Simulation summary

| Compound | Symmetry | Theory | Result | lab value |
|---|---|---|---|---|
| BeLu2B2O7 | P-42_1m | HSE06 hybrid DFT | calculated Eg^dir 7.18 eV; crystallographic density Dx 7.30 g/cc; energy relative to competing phases 10 meV atom⁻¹ | - |
| vacancy-ordered double perovskite rubidium hafnium chloride | - | r2SCAN0 | calculated Eg^dir 6.55 eV; crystallographic density Dx 3.54 g/cc; energy relative to competing phases -103 meV atom⁻¹ | - |
| Ca3VN3 | Cmcm | HSE06 hybrid DFT | calculated Eg^dir 1.90 eV | - |
| Ge3N4 | I-43d | HSE06 hybrid DFT | calculated Eg^dir 3.46 eV | - |
| Gd3BaO4N | Cmc2_1 | GGA-PBE | calculated Eg^dir 1.78 eV | - |
| SnMgLi2Se4 | I-4 | HSEsol | calculated Eg^dir 2.80 eV; crystallographic density Dx 3.90 g/cc; energy relative to competing phases -7 meV atom⁻¹ | SnMgLi2Se4 (orthorhombic diamond-like, Pmn21): band gap = 2.62 eV (powder, 300 K, UV-vis-NIR diffuse reflectance); SnMgLi2Se4 (orthorhombic): density = 3.867 g/cm³ (calculated from X-ray cell) |
| LaPbNaF6 | P3 | HSE06 hybrid DFT | calculated Eg^dir 6.75 eV | - |
| tetragonal potassium hexabromoiridate(IV) | - | r2SCAN meta-GGA | calculated Eg^dir 0.33 eV | - |
| Ta2Ag2SrO7 | I4/mmm | HSE06 hybrid DFT | calculated Eg^dir 2.89 eV | - |
| CuNa2KO2 | I4mm | GGA-PBE | calculated Eg^dir 1.81 eV | - |
| W2TlRbO8 | P-3m1 | HSE06 hybrid DFT | calculated Eg^dir 4.95 eV; crystallographic density Dx 5.41 g/cc; energy relative to competing phases 6 meV atom⁻¹ | - |
| Li4Ca3Si2N6 | P-1 | HSE06 hybrid DFT | calculated Eg^dir 4.14 eV | - |
| Al4Na5F17 | Imm2 | r2SCAN meta-GGA | calculated Eg^dir 6.79 eV | - |
| AlLiNa2F6 | P2_1/c | GGA-PBE | calculated Eg^dir 7.20 eV | - |
| RhNaGeO4 | P-6 | r2SCANh | calculated Eg^dir 3.24 eV; crystallographic density Dx 6.24 g/cc | - |
| U2RbO6 | Ima2 | HSE06 hybrid DFT | calculated Eg^dir 2.89 eV | - |